Task: estimate the r2SCAN result for Ba3O2Cl [P-3m1].
Answer: V/N 24 A^3/atom

Q: What does r2SCAN+rVV10 give for BaPo [Fm-3m]?
A: The V/N is 46 A^3/atom.

Measurements on Si3N4 (P31c) find a volume of 10.49 Å³/atom (diffraction).
Task: estimate the r2SCAN result for α-silicon nitride [No. 159].
Answer: V/N 10 A^3/atom

Q: What does vdW-DF-cx give for Ti2Nb3Mo4 [No. 164]?
A: The V/N is 16 A^3/atom.

Q: What does r2SCAN give for Ag2HgGeS4 [No. 33]?
A: The V/N is 23 A^3/atom.

Q: What does r2SCAN+rVV10 give for Ca7Bi3O2 [No. 65]?
A: The V/N is 25 A^3/atom.

Task: estimate the HSE06 result for Zn5In2Te8 [C2].
Answer: V/N 32 A^3/atom

Q: What does r2SCAN+rVV10 give for Li2Pt2Sn [No. 2]?
A: The V/N is 15 A^3/atom.

Q: What does rev-vdW-DF2 give for Pd2AuTe6 [No. 12]?
A: The V/N is 25 A^3/atom.

Q: What does r2SCAN give for Li2ThPt2 [No. 166]?
A: The V/N is 18 A^3/atom.

Task: estimate the r2SCAN+rVV10 result for Hg3CrO6 [No. 2].
Answer: V/N 15 A^3/atom

Q: What does r2SCAN+rVV10 give for Cs2PdCl6 (cesium hexachloropalladate(IV)) [No. 225]?
A: The V/N is 29 A^3/atom.

Measurements on CaGeO3 (Pnma) find a volume of 10.32 Å³/atom (diffraction).
Task: estimate the r2SCAN result for calcium metagermanate garnet.
Answer: V/N 12 A^3/atom

Q: What does r2SCAN+U give for Sr2Co(SeO3)3 [No. 2]?
A: The V/N is 15 A^3/atom.

Q: What does r2SCAN give for Ba2Au3 [No. 63]?
A: The V/N is 31 A^3/atom.

Experiment gives HfO2 (P21/c) a volume of 11.53 Å³/atom (diffraction).
Task: estimate the r2SCAN+rVV10 result for o-hafnium dioxide [No. 29].
Answer: V/N 11 A^3/atom

Task: estimate the r2SCAN result for V8Tc [I4/mmm].
Answer: V/N 13 A^3/atom

Q: What does r2SCAN+rVV10 give for CdGaSbTe [No. 29]?
A: The V/N is 31 A^3/atom.

Q: What does r2SCAN give for AgCd2BS4 [No. 31]?
A: The V/N is 21 A^3/atom.

Task: estimate the r2SCAN+rVV10 result for SbAs3Te6 [P21/m].
Answer: V/N 31 A^3/atom

Task: estimate the r2SCAN result for LaMg2Ga4 [No. 71].
Answer: V/N 22 A^3/atom

Experimentally, Sb2Se3 (Pnma) has a volume of 26.92 Å³/atom (diffraction).
Task: estimate the HSE06+D3 result for Sb2Se3 (antimony(III) selenide) [No. 62].
Answer: V/N 26 A^3/atom

Experimentally, SrAgP (P63/mmc) has a volume of 23.09 Å³/atom (diffraction).
Q: What does r2SCAN give for SrAgP [No. 194]?
A: The V/N is 23 A^3/atom.

Q: What does r2SCAN give for Mn4FeAl5 [C2/m]?
A: The V/N is 14 A^3/atom.

Task: estimate the r2SCAN result for Nd2MgO4 [No. 62].
Answer: V/N 14 A^3/atom

Task: estimate the r2SCANh result for Mg2Ge3O8 [No. 12].
Answer: V/N 10 A^3/atom

Task: estimate the r2SCAN+U result for Li4Ni3Ti5O16 [Cm].
Answer: V/N 10 A^3/atom

In experiments on Y2O2(O2) (P21/c), the volume is 17.16 Å³/atom (diffraction).
Task: estimate the r2SCAN result for Y2O2(O2) [No. 164].
Answer: V/N 14 A^3/atom

Experiment gives K2SbO2(PO4) (Pnma) a volume of 15.32 Å³/atom (diffraction).
Q: What does r2SCAN give for K2SbO2(PO4) [Pnma]?
A: The V/N is 15 A^3/atom.

Q: What does r2SCAN+rVV10 give for Pr3GaO6 [No. 36]?
A: The V/N is 15 A^3/atom.

Task: estimate the r2SCAN+rVV10 result for Cu2WTe4 [No. 121].
Answer: V/N 28 A^3/atom

Task: estimate the r2SCAN result for MoCr4 [No. 87].
Answer: V/N 13 A^3/atom